Q: What does DFT-PBEsol give for the point defect Au<sub>Ni</sub> in RhPtNiAl<sub>3</sub> (C2) (1 of 4 replaced)?
A: The density of states within about 0.4 eV of the Fermi level is 0.411 states/eV per atom.

Q: What does PET-OMAD-S+D3(BJ) (machine-learned potential) give for Bi4Sb4SeS5Te6 (Pm)?
A: The bulk modulus is 48 GPa.

Q: What does rev-vdW-DF2 give for a two-dimensional structure of W<sub>2</sub>S<sub>3</sub>Se (Cm) (2 layers thick)?
A: The cleavage energy is 0.5 J/m2.

Q: What does PET-OMat-S (machine-learned potential) give for Pd<sub>2</sub>GeSi (Pmn2<sub>1</sub>)?
A: The volume is 16 Å³/atom.

Task: estimate the DFT-r2SCAN result for PtNiAl3 (P3m1).
Answer: energy of formation -0.9 eV/atom

Task: estimate the PW91 result for the (11-20) surface of Sc3AlN4 (R-3m) (4.7 Å film).
Answer: ionization energy 3.2 eV

Q: What does PET-OMAD-S+D3(BJ) (machine-learned potential) give for BiSbSeTe2 (R3m)?
A: The energy of formation is -0.2 eV/atom.

Task: estimate the DFT-PBE result for a neutral Tl vacancy (7-fold site) in Tl3Cl2I (P-6m2) (24-atom cell).
Answer: mean outward shift of the defect site's first shell of neighbours 0.000 Å and largest shift of a host atom 0.591 Å

Q: What does DFT-PBE give for the point defect Cu<sub>Mg</sub> in KMgAs (P4/nmm) (1 of 8 replaced)?
A: The calculated widest gap near the Fermi level is 0.869 eV and the calculated gap between filled and empty levels is 0.000 eV.

Task: estimate the DFT-PBEsol result for a (001)-oriented AuCd-type MoPt surface (thickness t = 4.9 Å).
Answer: work function 5.2 eV

Q: What does SevenNet-0 (machine-learned potential) give for 4H-SiC (P63mc)?
A: The volume is 10 Å³/atom.
In experiments on SiC (R3m), the volume is 10.36 Å³/atom (diffraction).

Task: estimate the PET-OMat-S (machine-learned potential) result for a (100)-oriented orthorhombic Ni<sub>3</sub>Sb surface (thickness t = 6.4 Å).
Answer: surface energy 1.2 J/m2

Task: estimate the MACE-MPA-0+D3(BJ) (machine-learned potential) result for SnSiO<sub>4</sub> (I4<sub>1</sub>/amd).
Answer: energy of formation -2.3 eV/atom

Q: What does PET-OMat-S (machine-learned potential) give for hcp Zn (P6<sub>3</sub>/mmc)?
A: The volume is 15 Å³/atom.
Measurements on it find a volume of 15.21 Å³/atom (diffraction).

Q: What does DFT-PBE give for Si<sub>3</sub>C<sub>2</sub>Sn (Cm) (remark: doubtful)?
A: The density of states within about 0.4 eV of the Fermi level is 0.128 states/eV per atom.

Q: What does DFT-PBE give for Sn substituting for In in Sc2InAlN4 (P2/m) (1 in 4)?
A: The lattice constant a is 5.417 Å, the lattice constant b is 3.175 Å, the lattice constant c is 5.490 Å, the mean distance from the doped site to its 6 nearest neighbours is 2.216 Å and the change in volume per atom is -0.449 %.

Q: What does DFT-PBE give for a (11-20)-oriented K<sub>4</sub>SeTe surface (R-3m) (thickness t = 8.3 Å)?
A: The electron affinity is 2.1 eV.

Task: estimate the DFT-PBEsol result for the point defect Nb<sub>Hf</sub> (site 2 of 3) in Hf<sub>3</sub>ZrS<sub>7</sub>Se (P1) (1 of 6 replaced) (remark: doubtful: it includes the strain energy of another functional's geometry).
Answer: substitution energy 2.0 eV

Q: What does DFT (LDA) give for a (110)-oriented Pb<sub>2</sub>SSe surface (P4mm) (thickness t = 9.2 Å)?
A: The electron affinity is 3.9 eV.

Q: What does DFT-PBEsol give for SnSi3CGe3 (Pmm2)?
A: The density of states within about 0.4 eV of the Fermi level is 0.175 states/eV per atom.

Q: What does DFT-PBEsol give for WVSi<sub>4</sub> (P-1)?
A: The lattice constant a is 3.170 Å, the lattice constant b is 4.490 Å, the lattice constant c is 6.326 Å, the density is 7.410 g/cm³, the mean distance to the nearest neighbour is 2.556 Å and the mean distance from V to its 10 nearest neighbours is 2.563 Å.

Q: What does DFT-PBE give for the point defect Te<sub>S</sub> in pyrite-type PdS<sub>2</sub> (Pa-3) (1 of 16 replaced)?
A: The density of states within about 0.4 eV of the Fermi level is 0.581 states/eV per atom.

Task: estimate the PBE+D3(BJ) result for Ge substituting for Sb (site 5 of 5) in BiSb5Te6 (P3m1) (20% Ge).
Answer: lattice constant a 4.250 Å, lattice constant c 23.52 Å, mean distance from the doped site to its 3 nearest neighbours 2.742 Å and change in volume per atom -2.331 %

Task: estimate the DFT-PBEsol result for AlGaZnO<sub>4</sub> (Imma).
Answer: energy of formation -2.3 eV/atom